Calculated properties

In the lab, Zn4B6O12Se (I-43m) shows a volume of 9.86 Å³/atom (240 K, diffraction). Within r2SCAN, Zn4B6O12Se (space group I-43m) is found to have a V/N of 10 A^3/atom. Within r2SCAN, TaW4C5 (space group P63/mmc) is found to have a V/N of 11 A^3/atom. Y2Th3Sn3 (space group P63/mcm) was studied in r2SCAN, where its V/N equals 30 A^3/atom. Au3GaAl8 (space group Pm-3m) was studied in revTPSS, where its V/N equals 18 A^3/atom. Cu6As2Se (space group P4/nmm) was studied in r2SCAN, where its V/N equals 14 A^3/atom. KSr2Nb3Ru8Sn5 (space group P4/mmm) was studied in r²SCAN+rVV10, where its V/N equals 22 A^3/atom. Within r²SCAN+U, BaFe(SO4)2 (space group P-1) is found to have a V/N of 14 A^3/atom. Within r2SCAN, Ca2BiVO6 (space group Cmc21) is found to have a V/N of 15 A^3/atom. ZnSnP2 (space group P31m) was studied in r²SCAN+rVV10, where its V/N equals 22 A^3/atom. YBiFeCrO6 (space group Pc) was studied in HSE06, where its V/N equals 11 A^3/atom. Within PBEsol, Fe2TiSi (space group Fm-3m) is found to have a V/N of 11 A^3/atom. LiVW3S8 (space group P63/mmc) was studied in r2SCAN, where its V/N equals 18 A^3/atom.